DFT results

According to r2SCAN+SOC, Sr₂PdIn₃ [Cm] has a calculated band gap of 0.0 eV.

According to PBEsol, fluorite-type LaH₂ has a resistivity at 300 K of 16 μΩ cm. As measured, it has a resistivity of 30 μΩ cm (295 K).

At the r2SCAN+D3(BJ) level, Ag6TaNbS8 [P-4m2] shows a volume of 27 Å³ per atom.

According to HISS, AgHfVO5 [C2/c] has a calculated band gap of 4.3 eV.